Computed values

crystal & symmetry & case & method & result & measured \\
\hline
silver plumbite & C2/c & -1.5% biaxial strain parallel to (001) & r2SCAN & average volume per atom 17 A^3/atom & unstrained Ag2PbO2 (C2/c): volume = 17.34 Å³/atom (diffraction) \\
Cu2InAlO4 & R-3m & +1% uniaxial strain along [0001] & MACE-MPA-0 (machine-learned potential) & total energy per atom referenced to zero strain 1.205 meV per atom; stress along the uniaxial loading direction (positive for tension) 3.138 GPa & - \\
SrTiO3 & P63/mmc & -1% uniaxial strain along [1-100] & r2SCAN & average volume per atom 12 A^3/atom & unstrained SrTiO3 (Pm-3m): volume = 11.85 Å³/atom (diffraction) \\
Ga7N2As5 & R3m & - & SevenNet-l3i5 (machine-learned potential) & elastic modulus C44 23.53 GPa; polycrystalline Poisson's ratio ν (Hill average) 0.341; Vickers hardness H_V from an empirical formula 3.559 GPa; polycrystalline P-wave velocity 4.302 km/s; shear sound speed (polycrystalline) 2.114 km/s; Debye temperature from elastic constants 260.2 K & - \\